trigonal ordered Mg0.5Zn0.5O [P3m1, No. 156], +0.8% uniaxial strain along [0001] / HSE06@PBE / calculated direct band gap 3.277 eV [lab value: Mg0.5Zn0.5O (alloy, P63mc): band gap = 4.5 eV (film)]
CdSnO2 [I4mm] / DFT-HSE06 / calculated direct band gap 1.649 eV
trigonal TiSi3O8 [P3, No. 143], on the lattice of GeSi3O8 / DFT (LDA) / calculated direct band gap 4.519 eV
tetragonal ordered Sn0.5Ge0.5O2 [P-421m, No. 113] / DFT-HSE06 / calculated direct band gap 2.832 eV
WS2, 2D sheet, +0.5% uniaxial strain along a shortest lattice vector / DFT-HSE06 / calculated direct band gap 2.266 eV
Mn2P2S3Se3 [R3] / DFT-HSE06 / calculated direct band gap 2.598 eV / maximum atom-resolved spin moment 4.463 Bohr magnetons [lab value: MnPS1.5Se1.5 (alloy, layered rhombohedral, MnPSe3 type, R-3): ordered moment = 4.37 μB (for Mn, 15 K, neutron magnetic PDF)]
rhombohedral ScIn2GaO6 [R3, No. 146] / vdW-DF2 / calculated direct band gap 2.291 eV
cubic Ba2ZrTiO6 [Fm-3m, No. 225] / revPBE / calculated direct band gap 2.349 eV
trigonal Cd3Zn3S5Te [P3m1, No. 156] / HSE06@PBE / calculated direct band gap 1.013 eV
CdAl2Se4 [Fd-3m], on the lattice of CdCr2Se4 / revPBE / calculated direct band gap 1.552 eV [lab value: unstrained CdAl2Se4 (I-4): band gap = 3.08 eV (13 K, optical energy gap)]
zinc-blende GaAs [F-43m] / PBE0 / calculated direct band gap 1.453 eV [lab value: band gap = 1.35 eV (ZnS type, 298 K)]
trigonal In2GaAlAs4 [P3m1, No. 156] / DFT-HSE06 / calculated direct band gap 0.510 eV
trigonal WMoS2Se2 [P3m1, No. 156], at 2 GPa / GFN1-xTB (tight binding) / calculated direct band gap 1.441 eV [lab value: WMoS2Se2 (alloy, P63/mmc): optical gap = 1.74 eV (nanostructure, UV-Vis absorbance)]
B1 NaBr, at 4 GPa / DFT-HSE06 / calculated direct band gap 5.769 eV [lab value: NaBr (rock-salt, Fm-3m) at ambient pressure: band gap = 7.5 eV (approximate)]
monoclinic Cu2GeS3 / DFT-HSE06 / calculated direct band gap 0.947 eV [lab value: band gap = 1.65 eV (powder, 295 K, quantum-efficiency edge)]
Sn4S5Se3 [R3m], -2.25% uniaxial strain along [1-100], other dimensions held / HSE06@PBE / calculated direct band gap 1.238 eV [lab value: unstrained SnS1.25Se0.75 (alloy, P-3m1): optical gap = 1.71 eV (300 K, piezoreflectance)]
rhombohedral LaAgO2 [R-3m, No. 166] / HSE06@PBE / calculated direct band gap 4.435 eV
monoclinic ordered AlAs0.6Sb0.4 [C2, No. 5] / PBE+D3 / calculated direct band gap 1.569 eV
InGaS2 [R3m], on the lattice of InGaSe2 / r2SCAN+D3(BJ) / calculated direct band gap 0.812 eV
monoclinic YAlTaNbO8 [P2, No. 3], +1% uniaxial strain along [010] / PBE0@PBE / calculated direct band gap 6.219 eV
baddeleyite (ZrO2), -4.5% biaxial strain in the (001) plane / HSE06@PBE / calculated direct band gap 6.094 eV [lab value: unstrained ZrO2 (monoclinic, P21/c): smallest direct gap = 5.3 eV (electron energy loss spectroscopy)]
trigonal ordered In0.5Al0.5N [P3m1, No. 156], +1.5% uniaxial strain along [1-100] / HSE06@PBE / calculated direct band gap 2.041 eV [lab value: In0.5Al0.5N (alloy, wurtzite, P63mc): optical gap = 2.56 eV (film, sputtered on sapphire, degenerate n-type 10^20-10^21 cm-3, Burstein-Moss shifted)]
tetragonal CdSn3O4 [P4mm, No. 99] / rev-vdW-DF2 / calculated direct band gap 1.216 eV
monoclinic ordered GeSe0.75Te0.25 [Pm, No. 6], -3% biaxial strain in the (001) plane, other dimensions held / DFT (LDA) (remark: doubtful: the gap is so narrow that the bands may be crossed or inverted) / calculated direct band gap 0.631 eV